DFT results

compound & symmetry & system & measured & theory & atomic volume [Å3/atom] \\
\hline
Pb3HfNb2O9 & Cmmm & -0.5% biaxial strain in the (001) plane & - & PBEsol & 13.3 \\
TiSO5 & Pnma & +1% uniaxial strain along [010] & unstrained TiSO5 (Pnma): volume 12.95 Å³/atom (298 K, diffraction) & CHGNet 0.3.0 (machine-learned potential) & 14.1 \\